First-principles data

crystal, space group, system, method, remark, highest-frequency Γ mode without LO–TO splitting [cm⁻¹], expt.
Ta5W, "C2/m, no. 12", -, r²SCAN, without LO-TO splitting, 170, -
In4PBi3, "P-43m, no. 215", on the lattice of In4AsBi3, r²SCAN, without LO-TO splitting, 251, -
Co2PtPdSi2, "P4mm, no. 99", "+2.25% uniaxial strain along [110], other dimensions held", GGA-PBEsol, without LO-TO splitting, 422, -
Cu2P, "Fm-3m, no. 225", -, PET-OMAD-S (machine-learned potential), without LO-TO splitting, 289, -
Ag2HgSiSe4, "Pmn2_1, no. 31", on the lattice of Ag2HgSiS4, MACE-MPA-0 (machine-learned potential), without LO-TO splitting, 437, -
Ti2Se, "P6_3/mmc, no. 194", on the lattice of Ti2Te, GGA-PBEsol, without LO-TO splitting, 254, -
IO2F (iodyl fluoride), "Cc, no. 9", "+3% biaxial strain in the (010) plane, other dimensions held", PET-OMat-S+D3(BJ) (machine-learned potential), without LO-TO splitting, 854, -
TaVTi4Ga2, "I4/mmm, no. 139", "+2% biaxial strain in the (001) plane, other dimensions held", SevenNet-l3i5 (machine-learned potential), doubtful: it relaxed to a cell whose proportions differ from the given one's by over 8%; without LO-TO splitting, 254, -
SrRhNi, "Imma, no. 74", -, GGA-PBEsol, without LO-TO splitting, 214, -
InGa3AlAs2Sb3, "Cm, no. 8", -, HSE, without LO-TO splitting, 331, -
RbTcF6, "Fm-3m, no. 225", +3% biaxial strain in the (110) plane, PET-OMat-S (machine-learned potential), without LO-TO splitting, 621, -
SO2 (sulfur(IV) oxide), "Aea2, no. 41", -, BEEF-vdW, without LO-TO splitting, 1248, highest zone-centre phonon = 1322 cm⁻¹ (infrared absorption)
Sr2MgAg, "R3m, no. 160", -, GGA-PBEsol, without LO-TO splitting, 242, -
Ru3P2, "P-3m1, no. 164", -, HSE, without LO-TO splitting, 425, -
LaNi, R-3m, -, r²SCAN, without LO-TO splitting, 238, -
Cd3ZnSe4, "R3m, no. 160", -, HSE, without LO-TO splitting, 222, -
YIn2GaN4, "Pmm2, no. 25", -, r²SCAN, without LO-TO splitting, 645, -
Zr3RuZn2, "P4/mmm, no. 123", -, r²SCAN, without LO-TO splitting, 228, -
RuPtP, "F-43m, no. 216", -, HSE, without LO-TO splitting, 326, -
Ag2AsGaO4, "P-3m1, no. 164", on the lattice of Ag2InGaO4, r²SCAN, without LO-TO splitting, 659, -
Rh3Si, "I4/mcm, no. 140", -, PET-OMAD-S (machine-learned potential), without LO-TO splitting, 404, -
Ga2AlP3, "I-4m2, no. 119", at 3 GPa, GGA-PBEsol, without LO-TO splitting, 461, -
TaCo3S4, "P-43m, no. 215", -, MACE-MPA-0 (machine-learned potential), not the ground state; without LO-TO splitting, 372, -
In2B4As3Bi3, "P3m1, no. 156", -, r²SCAN, without LO-TO splitting, 635, -